Relaxed structures from a DFT study of interstitial Pt in As2Se3 (P21/c)

They can include metastable forms and reference structures, such as a clean host or a free molecule. Learned potentials proposed many of the starting structures, and made any amorphous part.

A periodic cell (As48PtSe72, charge -1, net moment 1 μB), relaxed in r2SCAN+rVV10:
121
Lattice="0.1042 9.9959 12.0943 -0.1042 9.9959 -12.0943 -12.9675 9.9959 -0.0064" pbc="T T T"
Se -12.869 18.852 -10.885
Se -2.505 11.946 -10.609
Se -6.475 15.849 -10.249
As -11.329 18.023 -9.215
As -3.929 12.946 -8.895
Se -4.514 10.824 -7.912
Se -0.144 10.914 -7.932
Se -12.767 17.017 -7.512
Se -8.463 16.958 -7.509
Se -6.695 13.736 -7.237
Se -2.379 13.749 -7.219
As -6.056 11.673 -6.21
As -1.644 11.711 -6.188
As -10.312 21.696 -6.186
As -2.724 8.18 -5.909
As -11.378 18.235 -5.895
As -7.048 18.188 -5.911
Se -6.427 16.116 -4.9
Se -2.057 16.205 -4.886
Se -2.039 6.151 -4.839
Se -10.735 16.189 -4.839
Se -0.226 12.975 -4.653
Se -8.977 12.925 -4.583
Se -4.672 12.892 -4.609
Se -8.95 22.937 -4.558
Se -4.244 9.033 -4.204
Se -4.295 19.024 -4.203
Se -12.914 19.095 -4.202
Se -8.539 19.066 -4.187
As -4.8 16.849 -3.256
As -4.869 6.919 -3.217
As -0.506 6.99 -3.163
As -9.161 16.977 -3.161
As -0.501 16.978 -3.207
As -10.422 11.939 -2.875
As -6.063 11.85 -2.885
As -1.721 12.15 -2.898
As -10.377 21.937 -2.836
As -6.044 21.89 -2.805
Se -6.753 13.989 -2.032
Se -2.189 14.325 -2.014
Se -10.97 14.078 -1.881
Se -2.348 4.034 -1.823
Se -10.936 24.07 -1.85
Se -6.256 7.927 -1.475
Se -1.961 7.987 -1.475
Se -10.551 18.011 -1.458
Se -1.824 18.069 -1.465
Se -6.137 17.619 -1.407
Se -8.88 11.139 -1.179
Se -4.48 11.156 -1.209
Se -0.214 11.252 -1.207
Se -8.827 21.143 -1.151
Se -0.136 1.187 -1.145
Se -4.484 21.087 -1.127
As -8.219 13.248 -0.248
As -3.83 3.155 -0.095
As -3.6 13.134 -0.111
As -12.468 13.259 -0.138
As -4.392 16.391 -0.084
As -8.158 23.195 -0.116
As -12.49 23.262 -0.14
As -4.852 6.711 0.129
As -0.546 6.775 0.125
As -0.423 16.823 0.11
As -9.156 26.75 0.139
As -9.167 16.7 0.166
Pt -5.322 14.459 0.963
Se -8.483 8.796 1.21
Se -4.232 8.774 1.173
Se -4.42 18.424 1.229
Se -8.478 18.741 1.209
Se -12.906 18.834 1.16
Se -6.686 12.175 1.399
Se -11.035 12.058 1.458
Se -11.12 22.01 1.47
Se -6.773 21.956 1.481
Se -2.413 11.847 1.651
Se -2.043 5.899 1.849
Se -10.801 15.919 1.834
Se -1.898 15.899 1.834
Se -10.663 25.902 1.865
Se -7.133 15.563 2.12
As -2.647 8.011 2.848
As -2.685 17.961 2.832
As -11.311 18.051 2.817
As -6.929 7.961 2.878
As -6.983 17.835 2.912
As -3.849 12.967 3.233
As -12.42 13.051 3.202
As -12.522 23.009 3.208
As -8.178 22.981 3.194
As -8.183 13.012 3.259
Se -8.669 10.817 4.218
Se -0.104 10.895 4.237
Se -8.788 20.869 4.181
Se -4.45 10.837 4.297
Se -4.02 6.972 4.58
Se -3.996 16.916 4.602
Se -12.693 17.05 4.572
Se -8.541 17.112 4.703
Se -6.551 13.745 4.872
Se -10.813 13.778 4.865
Se -2.279 13.801 4.916
Se -10.934 23.787 4.874
As -1.63 11.746 5.947
As -10.295 21.723 5.904
As -5.981 11.679 5.978
As -2.649 8.264 6.165
As -11.297 18.28 6.176
As -7.04 18.262 6.212
Se -10.696 16.211 7.246
Se -6.362 16.184 7.217
Se -4.558 12.919 7.561
Se -0.226 12.965 7.559
Se -12.822 19.125 7.875
Se -8.495 19.079 7.985
As -9.101 16.939 8.913
As -1.616 11.925 9.273
Se -6.517 14.021 10.274
Se -10.469 17.976 10.653

A periodic cell (As48PtSe72, charge +1, net moment 1 μB), relaxed in r2SCAN+rVV10:
121
Lattice="0.1042 9.9959 12.0943 -0.1042 9.9959 -12.0943 -12.9675 9.9959 -0.0064" pbc="T T T"
Se -2.536 12.034 -10.621
Se -6.423 15.897 -10.247
As -11.338 18.024 -9.255
As -3.969 13.026 -8.911
Se -4.539 10.902 -7.913
Se -0.213 10.92 -7.912
Se -12.736 17.025 -7.514
Se -8.416 17.015 -7.536
Se -6.733 13.783 -7.245
Se -2.405 13.826 -7.249
As -6.059 11.739 -6.196
As -1.73 11.778 -6.206
As -10.376 21.725 -6.223
As -2.689 8.255 -5.903
As -11.31 18.239 -5.933
As -7.016 18.249 -5.948
Se -2.014 6.211 -4.854
Se -10.635 16.186 -4.878
Se -6.391 16.19 -4.884
Se -2.046 16.202 -4.889
Se -8.98 12.964 -4.591
Se -4.685 12.994 -4.603
Se -0.362 13.026 -4.596
Se -9.002 22.943 -4.582
Se -4.209 9.092 -4.186
Se -12.807 19.103 -4.208
Se -8.526 19.097 -4.211
Se -4.237 19.09 -4.203
As -9.002 16.939 -3.277
As -4.778 6.968 -3.187
As -0.435 6.996 -3.202
As -4.796 16.962 -3.212
As -0.49 16.978 -3.196
As -10.378 11.965 -2.85
As -6.069 11.972 -2.866
As -1.84 12.052 -2.907
As -10.53 21.997 -2.949
As -6.029 21.873 -2.849
Se -2.325 4.096 -1.851
Se -10.937 14.095 -1.855
Se -6.64 14.088 -1.857
Se -2.382 14.162 -1.862
Se -11 24.104 -1.888
Se -6.212 7.959 -1.478
Se -1.827 8.034 -1.477
Se -6.2 17.952 -1.468
Se -1.901 17.994 -1.474
Se -10.508 17.887 -1.391
Se -0.157 1.209 -1.16
Se -8.801 11.181 -1.188
Se -4.476 11.21 -1.2
Se -0.247 11.235 -1.233
Se -8.958 21.073 -1.248
Se -4.468 21.172 -1.154
As -12.571 23.308 -0.201
As -3.826 3.248 -0.131
As -8.141 13.224 -0.131
As -12.456 13.26 -0.139
As -3.86 13.263 -0.134
As -8.245 23.146 -0.098
Pt -10.806 19.993 -0.005
As -4.817 6.749 0.127
As -0.4 6.844 0.094
As -4.783 16.727 0.131
As -0.502 16.763 0.126
As -9.156 26.723 0.128
As -9.043 16.676 0.191
Se -4.178 8.818 1.149
Se -8.487 8.787 1.155
Se -8.398 18.753 1.228
Se -4.167 18.781 1.195
Se -12.654 18.913 1.238
Se -12.811 28.802 1.177
Se -11.103 22.099 1.381
Se -11.071 12.027 1.464
Se -6.743 11.993 1.469
Se -2.444 12.037 1.465
Se -6.817 21.956 1.472
Se -10.676 25.889 1.844
Se -1.86 6.035 1.855
Se -6.262 15.826 1.858
Se -10.615 15.878 1.876
Se -2.003 15.9 1.852
As -6.913 8.027 2.826
As -2.616 8.115 2.842
As -6.804 17.936 2.901
As -11.082 17.986 2.938
As -2.575 18.016 2.86
As -12.482 13.038 3.182
As -8.153 13.01 3.192
As -3.848 13.027 3.208
As -8.208 22.993 3.198
As -12.61 23.046 3.267
Se -8.739 10.884 4.175
Se -4.406 10.898 4.198
Se -0.118 10.891 4.207
Se -8.804 20.882 4.197
Se -3.975 7.046 4.55
Se -12.611 17.041 4.57
Se -8.28 16.963 4.591
Se -3.958 16.995 4.598
Se -10.907 13.797 4.859
Se -6.598 13.787 4.884
Se -2.253 13.8 4.879
Se -10.976 23.799 4.868
As -5.941 11.728 5.906
As -1.628 11.741 5.942
As -10.302 21.745 5.922
As -2.598 8.265 6.183
As -6.914 18.211 6.202
As -11.237 18.258 6.212
Se -10.6 16.191 7.223
Se -6.237 16.164 7.245
Se -4.565 12.947 7.539
Se -0.228 12.974 7.531
Se -12.769 19.104 7.908
Se -8.432 19.067 7.908
As -9.026 16.949 8.901
As -1.627 11.966 9.264
Se -6.679 13.957 10.235
Se -10.437 17.96 10.619

A periodic cell (As24PtSe36), relaxed in r2SCAN+rVV10:
61
Lattice="0 9.9959 0 0.1042 0 12.0943 12.9675 0 0.0064" pbc="T T T"
As 3.708 6.662 0.114
As 12.465 6.816 0.114
Se 4.508 8.629 1.215
Se 0.104 8.831 1.214
Se 8.775 8.898 1.243
Se 6.237 1.879 1.473
Se 1.903 2.029 1.471
Se 10.584 2.101 1.486
Pt 8.559 5.284 1.607
Se 6.17 5.412 1.908
Se 2.172 5.887 1.855
Se 10.936 5.972 1.976
As 5.997 7.636 2.857
As 1.695 8.023 2.875
As 10.347 8.166 2.939
As 4.857 2.928 3.202
As 0.536 3.064 3.206
As 9.15 3.136 3.157
Se 4.247 0.804 4.24
Se 8.584 0.94 4.188
Se 12.856 0.966 4.213
Se 4.477 6.931 4.632
Se 0.268 7.047 4.598
Se 8.958 7.104 4.631
Se 6.437 3.734 4.84
Se 2.131 3.785 4.867
Se 10.676 3.901 4.869
As 2.751 1.723 5.918
As 7.082 1.694 5.926
As 11.312 1.827 5.902
As 1.7 8.249 6.201
As 5.903 8.204 6.165
As 10.323 8.298 6.267
Se 2.285 6.171 7.246
Se 6.559 6.155 7.229
Se 11.014 6.221 7.246
Se 4.158 2.939 7.526
Se 8.457 2.946 7.532
Se 12.748 3.006 7.516
Se 0.208 9.121 7.918
Se 4.424 9.077 7.903
Se 8.729 9.058 7.933
As 8.127 6.913 8.889
As 3.858 6.958 8.919
As 12.616 6.98 8.885
As 2.745 1.939 9.244
As 11.332 2.016 9.249
As 7.072 1.881 9.253
Se 2.177 4.066 10.238
Se 10.747 4.128 10.246
Se 6.509 3.999 10.279
Se 2.445 7.968 10.642
Se 11.258 8.097 10.603
Se 6.764 7.849 10.68
Se 4.293 1.109 10.911
Se 8.634 1.107 10.906
Se 12.913 1.233 10.924
As 4.971 3.152 11.972
As 9.219 3.247 11.973
As 0.629 3.272 11.953
As 8.666 6.952 11.969

A periodic cell (As24PtSe36), relaxed in r2SCAN+rVV10 with forces of up to 0.11 eV/Å left:
61
Lattice="0 9.9959 0 0.1042 0 12.0943 12.9675 0 0.0064" pbc="T T T"
As 8.15 6.792 0.14
As 12.369 6.916 0.185
Se 8.775 8.836 1.21
Se 4.26 8.815 1.304
Se 12.956 8.888 1.372
Se 1.926 2.08 1.471
Se 6.237 2.076 1.458
Se 10.569 2.071 1.479
Se 6.566 5.952 1.802
Se 10.89 5.908 1.891
Se 2.006 5.654 2.147
As 5.986 8.055 2.832
As 10.336 8.034 2.886
As 1.558 7.872 2.985
As 4.81 3.041 3.189
As 0.505 3.068 3.197
As 9.157 3.051 3.215
Se 4.259 0.9 4.168
Se 8.555 0.915 4.172
Se 12.909 0.896 4.219
Se 4.67 6.998 4.577
Se 8.927 6.971 4.601
Se 0.122 6.998 4.739
Se 2.073 3.76 4.902
Se 6.374 3.804 4.877
Se 10.719 3.786 4.907
As 2.726 1.693 5.902
As 7.041 1.742 5.893
As 11.398 1.719 5.923
As 6.16 8.186 6.114
As 1.601 8.249 6.207
As 10.324 8.212 6.181
Se 6.749 6.14 7.226
Se 2.315 6.177 7.183
Se 10.946 6.167 7.288
Se 4.129 2.916 7.513
Se 8.459 2.929 7.515
Se 12.809 2.938 7.533
Se 4.614 9.062 7.78
Se 8.815 9.082 7.901
Se 0.153 9.079 7.968
As 4.022 6.921 8.687
As 8.302 6.959 8.907
As 12.501 6.958 8.95
As 2.722 1.894 9.222
As 7.05 1.945 9.242
As 11.396 1.947 9.262
Se 2.15 4.076 10.216
Se 6.446 4.072 10.21
Se 10.815 4.081 10.24
Se 2.696 8.113 10.391
Se 6.908 8.045 10.6
Se 11.083 8.043 10.608
Se 4.283 1.179 10.927
Se 8.62 1.218 10.939
Se 12.944 1.189 10.958
As 0.639 3.291 11.938
As 4.917 3.259 11.941
Pt 1.87 6.365 11.941
As 9.274 3.282 11.959
As 4.22 6.931 11.96

A periodic cell (As48PtSe72, charge -2), relaxed in r2SCAN+rVV10:
121
Lattice="0.1042 9.9959 12.0943 -0.1042 9.9959 -12.0943 -12.9675 9.9959 -0.0064" pbc="T T T"
Se -2.5 12.086 -10.614
Se -6.375 15.864 -10.274
As -11.335 17.911 -9.287
As -3.895 13.068 -8.86
Se -4.413 10.925 -7.9
Se -0.226 10.878 -7.915
Se -12.776 16.923 -7.565
Se -8.417 16.922 -7.568
Se -6.754 13.717 -7.277
Se -2.296 13.846 -7.2
As -6.053 11.686 -6.223
As -1.694 11.775 -6.173
As -10.355 21.636 -6.205
As -11.343 18.12 -5.983
As -7.041 18.166 -5.954
As -2.681 8.295 -5.939
Se -2.092 6.213 -4.896
Se -10.724 16.059 -4.929
Se -6.394 16.111 -4.908
Se -2.024 16.357 -4.819
Se -9.109 12.536 -4.678
Se -4.675 13.017 -4.6
Se -0.26 12.973 -4.583
Se -8.92 22.783 -4.585
Se -4.166 9.127 -4.188
Se -12.8 19.026 -4.243
Se -8.576 18.979 -4.236
Se -4.358 19.093 -4.228
As -9.154 16.853 -3.251
As -0.517 17.55 -3.287
As -0.492 6.944 -3.216
As -4.691 6.986 -3.183
As -4.835 16.949 -3.242
As -6.065 11.977 -2.9
As -1.728 11.999 -2.889
As -5.967 21.905 -2.856
As -10.447 11.822 -2.817
As -10.343 21.847 -2.833
Se -10.929 14.009 -1.879
Se -6.71 14.063 -1.884
Se -2.292 14.121 -1.89
Se -10.961 23.996 -1.907
Se -2.241 4.231 -1.766
Se -6.156 7.961 -1.477
Se -1.83 8.028 -1.488
Se -10.531 17.885 -1.516
Se -6.266 17.929 -1.504
Se -2.003 18.018 -1.378
Se -0.192 1.244 -1.152
Se -8.794 11.103 -1.177
Se -4.461 11.218 -1.234
Se -0.217 11.155 -1.195
Se -8.729 21.157 -1.179
Se -4.338 21.243 -1.208
As -8.193 13.175 -0.156
As -3.828 13.278 -0.189
As -12.462 23.192 -0.17
As -8.047 23.243 -0.182
As -3.758 3.356 -0.146
As -12.486 13.296 -0.131
As -4.741 6.753 0.127
As -0.446 6.789 0.145
As -9.111 16.648 0.087
As -4.885 16.694 0.111
As -0.569 16.703 0.068
As -9.104 26.642 0.115
Se -4.277 18.777 1.15
Se -12.758 28.715 1.119
Se -8.505 8.718 1.159
Se -4.145 8.819 1.177
Se -8.556 18.732 1.175
Se -12.771 18.828 1.214
Se -6.556 22.086 1.319
Se -11.103 11.968 1.446
Se -6.748 11.958 1.43
Se -2.444 12.066 1.428
Se -11.098 21.939 1.422
Se -1.996 5.926 1.835
Se -10.61 15.815 1.78
Se -6.391 15.822 1.826
Se -2.052 15.922 1.843
Se -10.635 25.783 1.829
As -6.908 7.967 2.821
As -6.888 18.032 2.766
As -2.635 18.069 2.784
As -2.578 8.028 2.861
As -11.18 17.968 2.921
As -8.19 12.933 3.148
As -3.895 13.055 3.134
As -8.136 22.776 3.118
As -12.462 12.99 3.189
As -12.403 22.98 3.199
Se -7.987 20.517 3.939
Se -4.447 10.919 4.123
Se -8.739 10.808 4.153
Se -0.245 10.928 4.196
Se -12.631 16.871 4.505
Se -4.004 7.006 4.557
Se -8.323 17.132 4.631
Se -4.018 17.105 4.553
Se -6.643 13.773 4.827
Se -2.348 13.9 4.783
Se -10.651 23.357 4.804
Se -10.847 13.719 4.855
Pt -9.826 19.354 5.034
As -5.948 11.726 5.874
As -1.742 11.864 5.909
As -10.793 21.279 6.076
As -2.652 8.331 6.158
As -11.438 17.985 6.307
As -6.809 18.245 6.267
Se -10.235 15.986 7.125
Se -6.114 16.147 7.21
Se -4.534 12.94 7.465
Se -0.352 13.11 7.485
Se -0.443 9.76 7.952
Se -8.253 18.958 8.071
As -8.864 16.775 8.895
As -1.651 11.95 9.24
Se -6.512 14.059 10.122
Se -10.374 17.792 10.567

A periodic cell (As24PtSe36, charge -2), relaxed in r2SCAN+rVV10 with forces of up to 0.30 eV/Å left:
61
Lattice="0 9.9959 0 0.1042 0 12.0943 12.9675 0 0.0064" pbc="T T T"
As 9.446 3.184 0.018
As 12.288 6.684 0.091
As 3.769 6.81 0.148
As 8.282 6.571 0.228
Se 8.626 8.784 1.141
Se 4.49 8.821 1.217
Se 12.925 8.798 1.159
Se 10.933 1.73 1.279
Se 6.278 2.017 1.469
Se 2.016 2.073 1.479
Se 10.734 5.668 1.517
Se 2.215 6 1.846
Se 6.591 5.839 1.865
As 1.56 8.13 2.792
As 6.067 7.978 2.874
As 10.191 8.589 2.915
As 0.534 3.068 3.142
As 9.11 3.364 3.142
Pt 9.457 1.004 3.155
As 5.065 3.105 3.24
Se 0.085 0.975 4.229
Se 4.392 1.094 4.346
Se 8.909 7.121 4.546
Se 7.036 3.878 4.623
Se 4.586 6.99 4.565
Se 0.201 7.16 4.572
Se 2.096 3.967 4.791
Se 10.746 3.958 4.799
Se 8.092 0.308 4.92
As 11.323 1.83 5.761
As 2.734 1.973 5.941
As 7.034 2.028 6.153
As 6.069 8.066 6.223
As 1.655 8.323 6.167
As 10.167 8.279 6.247
Se 10.979 6.213 7.218
Se 2.302 6.278 7.224
Se 6.508 6.002 7.329
Se 12.741 2.982 7.445
Se 4.111 3.227 7.528
Se 8.641 3.04 7.682
Se 4.521 9.107 7.865
Se 0.123 9.168 7.866
Se 8.613 8.895 8.013
As 3.886 7.045 8.913
As 12.487 7.043 8.889
As 8.134 6.758 8.999
As 11.493 1.874 9.212
As 2.767 2.092 9.225
As 7.173 2.014 9.342
Se 10.97 3.968 10.28
Se 2.181 4.177 10.27
Se 6.556 4.125 10.374
Se 11.029 7.992 10.579
Se 2.487 8.051 10.645
Se 6.794 7.807 10.69
Se 0.265 1.157 10.763
Se 4.328 1.244 10.89
Se 8.682 1.171 10.955
As 0.659 3.215 11.934
As 4.973 3.277 11.988

A periodic cell (As48PtSe72, charge -2), relaxed in r2SCAN+rVV10:
121
Lattice="0.1042 9.9959 12.0943 -0.1042 9.9959 -12.0943 -12.9675 9.9959 -0.0064" pbc="T T T"
Se -2.42 11.855 -10.603
Se -6.413 15.785 -10.269
As -11.293 17.999 -9.247
As -3.812 12.952 -8.924
Se -4.418 10.859 -7.877
Se -0.099 10.893 -7.882
Se -8.407 16.922 -7.505
Se -12.733 17.002 -7.535
Se -2.279 13.799 -7.254
Se -6.572 13.76 -7.243
As -5.951 11.713 -6.176
As -1.633 11.757 -6.182
As -10.284 21.853 -6.165
As -2.715 8.23 -5.918
As -11.344 18.212 -5.909
As -7.001 18.046 -5.835
Se -2.022 6.183 -4.889
Se -2.138 16.177 -4.853
Se -10.767 16.16 -4.836
Se -6.475 15.992 -4.736
Se -4.554 12.91 -4.564
Se -8.922 12.972 -4.575
Se -0.24 12.999 -4.602
Se -4.275 9.038 -4.236
Se -8.572 19.013 -4.177
Se -12.886 19.095 -4.217
Se -4.384 18.932 -4.037
As -4.875 6.923 -3.21
As -0.533 6.999 -3.169
As -0.547 16.946 -3.213
As -4.87 16.785 -3.098
As -9.209 16.941 -3.145
As -5.993 11.911 -2.853
As -1.555 11.911 -2.858
As -10.336 11.953 -2.867
As -10.311 22.036 -2.866
As -5.926 21.992 -2.757
Se -10.934 14.057 -1.851
Se -2.195 4.01 -1.83
Se -6.582 14.028 -1.828
Se -2.182 13.994 -1.827
Se -10.862 24.133 -1.82
Se -6.251 7.905 -1.51
Se -2.009 7.962 -1.501
Se -1.921 17.939 -1.452
Se -6.281 17.836 -1.39
Se -10.635 17.953 -1.437
Se -12.837 21.148 -1.289
Se -0.079 1.12 -1.223
Se -8.777 11.144 -1.189
Se -4.432 11.095 -1.231
Se -8.743 21.196 -1.212
Se -4.397 21.147 -1.122
As -12.46 13.176 -0.152
As -3.657 3.228 -0.052
As -3.655 13.08 -0.09
As -8.122 13.199 -0.147
As -12.38 23.195 -0.135
As -8.099 23.22 -0.092
As -4.703 6.604 0.147
As -0.733 6.583 0.128
As -0.447 16.769 0.114
As -9.078 26.741 0.12
As -4.874 16.642 0.199
As -9.255 16.719 0.162
Se -0.046 8.701 1.148
Se -4.385 8.803 1.142
Se -8.421 8.766 1.214
Se -4.203 18.718 1.184
Se -8.573 18.783 1.173
Se -12.738 28.808 1.173
Se -2.11 11.801 1.258
Se -6.68 11.97 1.428
Se -10.997 12.005 1.454
Se -6.715 21.949 1.485
Se -10.995 21.986 1.486
Se -2.359 5.688 1.563
Se -1.946 15.891 1.811
Se -10.621 25.883 1.832
Se -10.766 15.902 1.882
Se -6.452 15.878 1.896
As -11.436 18.04 2.811
As -2.581 17.992 2.823
As -6.821 7.916 2.863
As -2.8 8.573 2.876
As -7.024 18.013 2.857
Pt -3.558 10.998 3.102
As -3.897 13.354 3.146
As -12.432 13.002 3.159
As -7.94 13.013 3.194
As -12.427 23.012 3.184
As -8.082 22.991 3.216
Se -0.006 10.922 4.229
Se -8.713 20.891 4.221
Se -8.562 10.981 4.302
Se -4.025 7.088 4.561
Se -6.02 13.781 4.634
Se -8.426 17.006 4.575
Se -3.989 17.011 4.556
Se -12.806 17.073 4.586
Se -10.863 13.85 4.801
Se -2.281 13.883 4.842
Se -4.867 10.246 4.904
Se -10.858 23.813 4.86
As -1.692 11.761 5.805
As -10.245 21.759 5.921
As -6.98 18.21 6.146
As -2.772 8.264 6.245
As -5.97 11.929 6.16
As -11.338 18.251 6.154
Se -10.652 16.207 7.204
Se -6.329 16.152 7.169
Se -0.261 12.906 7.478
Se -8.847 13.146 7.513
Se -4.392 13.046 7.655
Se -12.818 19.077 7.903
Se -8.475 19.085 7.863
As -9.039 16.967 8.862
As -1.607 11.874 9.227
Se -6.437 14.098 10.355
Se -10.399 17.971 10.624

A periodic cell (As24PtSe36, charge -2), relaxed in r2SCAN+rVV10 with forces of up to 0.21 eV/Å left:
61
Lattice="0 9.9959 0 0.1042 0 12.0943 12.9675 0 0.0064" pbc="T T T"
As 3.949 6.786 0.046
As 8.095 6.796 0.145
As 12.416 7.078 0.145
Se 4.4 8.855 1.198
Se 8.851 8.773 1.261
Se 12.728 9.097 1.342
Se 1.974 1.986 1.42
Se 6.283 1.986 1.483
Se 10.634 2.077 1.484
Se 2.964 5.374 1.736
Se 6.569 5.94 1.853
Se 11.025 5.854 1.863
Pt 0.604 5.556 2.001
As 1.274 7.841 2.754
As 5.932 8.054 2.866
As 0.533 3.217 3.018
As 10.366 7.977 2.989
As 4.816 2.933 3.197
As 9.29 3.079 3.258
Se 4.191 0.837 4.202
Se 8.649 0.955 4.229
Se 0.118 0.656 4.591
Se 4.507 7.015 4.558
Se 8.863 6.965 4.62
Se 13.002 7.032 4.702
Se 10.943 3.794 4.837
Se 2.098 3.853 4.765
Se 6.385 3.784 4.851
As 2.613 1.769 5.852
As 7.097 1.776 5.926
As 11.526 1.706 5.992
As 1.419 8.408 6.146
As 5.889 8.241 6.192
As 10.294 8.216 6.197
Se 2.088 6.257 7.229
Se 6.591 6.206 7.252
Se 10.86 6.169 7.309
Se 4.179 2.982 7.427
Se 8.491 3.021 7.512
Se 12.868 3.065 7.572
Se 8.725 9.129 7.842
Se 4.352 9.075 7.873
Se 12.915 9.15 7.931
As 3.706 6.927 8.833
As 8.204 7.023 8.883
As 12.39 7.04 8.982
As 2.812 1.989 9.16
As 7.111 2.02 9.257
As 11.451 2.091 9.288
Se 2.374 4.113 10.197
Se 6.497 4.102 10.274
Se 10.847 4.2 10.347
Se 10.912 8.147 10.539
Se 6.846 8.05 10.645
Se 2.433 7.909 10.697
Se 4.402 1.109 10.792
Se 8.689 1.228 10.94
Se 12.988 1.266 10.917
As 4.932 3.137 11.942
As 0.817 3.328 11.959
As 9.302 3.283 11.994

A periodic cell (As24PtSe36, charge -1, net moment 1 μB), relaxed in r2SCAN+rVV10 with forces of up to 0.28 eV/Å left:
61
Lattice="0 9.9959 0 0.1042 0 12.0943 12.9675 0 0.0064" pbc="T T T"
As 8.131 6.702 0.146
As 3.717 6.77 0.146
As 12.484 6.83 0.21
Se 4.497 8.799 1.154
Se 8.758 8.773 1.161
Se 0.06 8.933 1.21
Se 6.164 2.088 1.382
Se 10.493 1.907 1.467
Se 1.925 2.11 1.493
Se 6.583 5.866 1.836
Se 10.928 5.919 1.883
Se 2.211 6.035 1.912
As 6.014 7.992 2.839
As 10.314 8.019 2.865
As 1.663 8.18 2.878
As 4.809 3.075 3.146
As 9.096 2.973 3.161
As 0.497 3.125 3.179
Se 4.217 0.924 4.063
Se 8.5 0.862 4.162
Se 12.873 0.981 4.175
Se 4.584 7.011 4.559
Se 8.931 6.985 4.586
Se 0.3 7.132 4.591
Se 6.448 3.811 4.788
Se 2.076 3.866 4.829
Se 10.63 3.784 4.851
As 2.655 1.702 5.758
As 7.021 1.75 5.869
As 11.353 1.747 5.884
As 6.046 8.17 6.157
As 10.364 8.191 6.176
As 1.675 8.402 6.164
Se 6.682 6.109 7.218
Se 11.044 6.144 7.221
Se 4.197 2.736 7.34
Se 2.506 6.026 7.358
Se 8.454 2.906 7.501
Se 12.847 2.979 7.477
Se 4.557 9.047 7.831
Se 0.122 9.118 7.83
Se 8.85 9.012 7.899
Pt 2.507 3.867 8.739
As 3.998 6.937 8.943
As 8.251 6.897 8.888
As 12.641 6.952 8.873
As 2.701 1.541 9.142
As 7.02 1.922 9.217
As 11.494 1.933 9.198
Se 6.485 4.071 10.176
Se 10.82 3.988 10.263
Se 6.858 7.913 10.613
Se 11.18 7.905 10.602
Se 2.548 8.062 10.599
Se 1.593 4.753 10.707
Se 0.267 1.2 10.754
Se 8.589 1.108 10.869
Se 4.256 1.178 10.918
As 4.885 3.294 11.846
As 9.244 3.143 11.93
As 0.424 3.188 12.066

A periodic cell (As24PtSe36, charge -1, net moment 1 μB), relaxed in r2SCAN+rVV10 with forces of up to 0.27 eV/Å left:
61
Lattice="0 9.9959 0 0.1042 0 12.0943 12.9675 0 0.0064" pbc="T T T"
As 12.357 6.664 0.139
As 3.848 6.8 0.063
As 8.071 6.799 0.093
Se 0.015 8.753 1.141
Se 8.774 8.841 1.141
Se 4.431 8.88 1.101
Se 6.219 2.05 1.434
Se 10.497 2.031 1.473
Pt 2.737 3.428 1.462
Se 10.813 5.854 1.845
Se 6.551 5.969 1.813
Se 1.879 1.201 1.938
Se 2.507 5.92 1.852
As 10.295 7.998 2.836
As 5.982 8.103 2.789
As 1.556 8.195 2.881
As 4.737 2.878 3.124
As 9.162 3.043 3.222
As 0.376 2.5 3.255
Se 8.491 0.966 4.229
Se 4.365 0.827 4.33
Se 0.249 6.981 4.538
Se 8.855 7.006 4.548
Se 4.567 7.113 4.508
Se 12.623 0.598 4.558
Se 1.894 3.624 4.85
Se 6.221 3.903 4.774
Se 10.809 3.779 4.857
As 6.978 1.895 5.91
As 2.755 1.709 5.958
As 11.202 1.782 6.135
As 1.605 8.251 6.134
As 5.986 8.303 6.132
As 10.285 8.202 6.161
Se 2.327 6.205 7.137
Se 10.928 6.147 7.224
Se 6.575 6.233 7.175
Se 8.44 3.149 7.42
Se 4.141 3.041 7.456
Se 12.768 2.965 7.623
Se 4.445 9.134 7.838
Se 0.106 9.043 7.906
Se 8.789 9.056 7.864
As 3.871 7.005 8.833
As 8.156 6.928 8.872
As 12.509 6.916 8.89
As 2.738 2.032 9.2
As 7.024 2.237 9.203
As 11.61 1.979 9.527
Se 2.285 4.267 10.011
Se 6.618 4.336 10.207
Se 10.82 4.11 10.335
Se 11.124 7.946 10.617
Se 2.448 7.968 10.577
Se 6.809 8.043 10.576
Se 4.353 1.238 10.81
Se 8.557 1.275 10.848
Se 0.334 1.454 11.188
As 4.805 3.268 11.984
As 9.208 3.285 11.957
As 0.997 3.677 11.972

A periodic cell (As24PtSe36, charge +4), relaxed in HSE06 with forces of up to 0.12 eV/Å left:
61
Lattice="0 9.9959 0 0.1042 0 12.0943 12.9675 0 0.0064" pbc="T T T"
As 3.714 6.618 0.061
As 12.53 6.851 0.106
As 8.024 6.786 0.175
Se 4.278 8.796 0.934
Se 8.63 8.828 1.216
Se 0.331 8.873 1.326
Se 2.081 2.038 1.441
Se 6.194 1.97 1.457
Se 10.565 1.998 1.473
Se 6.304 6.067 1.773
Se 2.31 5.81 1.855
Se 11.062 6.114 1.858
As 5.871 8.103 2.886
As 10.228 8.143 2.863
As 1.893 7.872 2.987
As 4.843 3.001 3.205
As 9.259 3.043 3.209
As 0.277 2.915 3.308
Se 12.884 0.739 4.23
Se 4.233 0.907 4.202
Se 8.668 0.97 4.23
Se 0.375 7.027 4.626
Se 8.917 7.039 4.557
Se 4.585 7.061 4.598
Se 1.921 3.741 4.844
Se 11.029 3.719 4.776
Se 6.421 3.791 4.831
As 11.396 1.628 5.921
As 2.658 1.701 5.852
As 7.093 1.773 5.892
As 10.299 8.197 6.198
As 1.767 8.252 6.232
As 5.993 8.337 6.173
Se 2.502 6.212 7.242
Se 6.373 6.247 7.313
Se 10.962 6.175 7.259
Se 4.049 2.926 7.457
Se 8.47 2.933 7.534
Se 12.811 2.898 7.496
Se 8.726 9.001 7.86
Se 0.195 9.053 7.881
Se 4.5 9.22 7.862
As 4.141 7.045 8.779
As 8.133 6.93 8.884
As 12.545 6.96 8.882
As 2.531 2.08 9.098
As 7.161 1.825 9.226
As 11.521 1.862 9.208
Se 6.319 3.852 10.23
Se 2.116 4.142 10.229
Se 11.094 3.9 10.318
Se 2.345 7.912 10.643
Se 6.823 7.977 10.616
Se 11.199 7.994 10.632
Se 4.098 1.082 10.757
Se 8.759 1.146 10.876
Se 0.145 1.16 11.15
As 9.367 3.189 11.912
As 4.857 3.107 11.984
As 0.714 3.335 12.025
Pt 2.266 9.976 12.087
